| Compound | Symmetry | Case | Functional | Remark | Result | measured |
|---|---|---|---|---|---|---|
| As2Ga3P | Imm2, No. 44 | neutral P interstitial (P_{i}), 30-atom supercell, referenced to the pure elements | GGA-PBEsol | - | formation energy 2.96 eV | - |
| 6H-zinc sulphide | - | substitutional Al on the Zn site (Al_{Zn}) (site 2 of 3), on 1 of 18 sublattice sites | GGA-PBEsol | doubtful | lattice constant c 18.65 Å | - |
| ordered AlSb0.5As0.5 | P-4m2, No. 115 | - | MACE-MPA-0 (machine-learned potential) | - | shear modulus (Hill average) 28.29 GPa; Young's modulus (Hill average) 73.38 GPa; energy of mixing from AlAs and AlSb in the F-43m structure 35.15 meV/atom; Poisson's ratio (Hill average) 0.297; longitudinal speed of sound in a polycrystal 4.982 km/s; transverse speed of sound in a polycrystal 2.677 km/s | - |
| (11-20)-oriented ordered Cd0.5Hg0.5S0.5Se0.5 surface | R3m, No. 160 | 8.5 Å thick film | Stillinger-Weber (force field) | - | surface energy 0.70 J/m² | - |
| (001)-oriented B1 scandium nitride surface | - | 11.3 Å thick film | GGA-PBE | - | surface energy 1.17 J/m² | - |
| PbSe2SnTe | R3m, No. 160 | 2D sheet, 2 ML | r2SCAN+rVV10 | doubtful | work function 4.88 eV | - |
| AgAlTe2 | I-42d | Sn substituting for Al, 10% Sn | r²SCAN | - | lattice constant a 6.391 Å; lattice constant c 12.24 Å; mean distance from the doped site to its 4 nearest neighbours 2.919 Å; change in volume per atom 1.713 % | - |
| Br6CdCs2Pb | P4/mmm, No. 123 | - | PET-OMat-S (machine-learned potential) | - | energy of mixing from CsPbBr3 and CsCdBr3 in the Pm-3m structure 0.741 meV/atom | - |
| manganese disulfide | Fd-3m, No. 227 | - | GGA-PBEsol | - | volume 17.1 Å³ per atom | MnS2 (Pa-3): volume = 18.76 Å³/atom (diffraction) |
| (0001)-oriented BaPb3 surface | R-3m, No. 166 | 5.7 Å thick film | GGA-PBE | - | density of states within about 0.2 eV of the Fermi level 0.458 states/eV per atom | - |
| HfZr2TiO8 | Pm | Cl substituting for O (site 6 of 8), 1 in 16 | GGA-PBEsol | doubtful: the moment doesn't fit the electron count, so bands are partly filled on this k-mesh | net spin moment of the cell 0.786 μB; largest spin moment on one atom 0.276 μB | - |
| argutite (germania) | - | -2% biaxial strain in the (001) plane | GGA-PBE | - | lattice constant a 4.396 Å; lattice constant c 2.950 Å | unstrained GeO2 (P42/mnm): a = 4.395, c = 2.86 Å (X-ray diffraction) |
| In2Ga2N3As | Cm | - | LAK | doubtful: it includes the strain energy of another functional's geometry | energy of mixing from In4N3As and Ga4N3As in the Cm structure 121.7 meV/atom | - |
| Ba3Sr3GaBiO2 | P-4m2 | - | r²SCAN | - | density of states within about 0.4 eV of the Fermi level 0.230 states/eV per atom | - |
| (110)-oriented Ag2CdLi surface | Fm-3m, No. 225 | 9.1 Å thick film | GGA-PBE | doubtful: it includes the strain energy of another functional's geometry | surface energy 0.68 J/m² | - |
| (11-20)-oriented trigonal barium disilicide surface | - | 4.1 Å thick film | GGA-PBE | - | calculated band gap 0.00 eV | bulk BaSi2 (orthorhombic): band gap = 1.3 eV (polycrystal, resistivity vs temperature) |
| (110)-oriented ordered InP0.5As0.5 surface | I-42d, No. 122 | 17.2 Å thick film | r²SCAN | - | electron affinity 4.21 eV | - |
| W2B | I4/mcm | (101) surface, 7.3 Å film | GGA-PBE | - | work function 4.30 eV | - |
| cuprostibite (dicopper antimonide) | - | (001) facet, 6.1 Å thick film | GGA-PBE | - | density of states within about 0.2 eV of the Fermi level 0.371 states/eV per atom | - |
| trivanadium tetrasulfide | P63/m, No. 176 | - | r²SCAN | - | density of states within about 0.4 eV of the Fermi level 0.495 states/eV per atom | - |
| ordered Si0.5Ge0.25Sn0.25 | P-4m2, No. 115 | neutral Sn interstitial (Sn_{i}), biaxially strained by +2% in the (001) plane, supercell of 32 atoms, pure-element chemical potentials | PET-OMAD-S (machine-learned potential) | - | formation energy 2.52 eV | - |
| (11-20)-oriented BeO2Zn surface | P3m1, No. 156 | 5.9 Å thick film | HSE | - | calculated band gap 4.23 eV | - |
| gallium nitride | - | neutral N interstitial (N_{i}), Ga-rich limit, 36-atom supercell | PBE+D3(BJ) | doubtful: it includes the strain energy of another functional's geometry | formation energy 6.45 eV | - |
| (110)-oriented CN4Nb5 surface | I4/m, No. 87 | 14.8 Å thick film | GGA-PBEsol | - | work function 3.29 eV | - |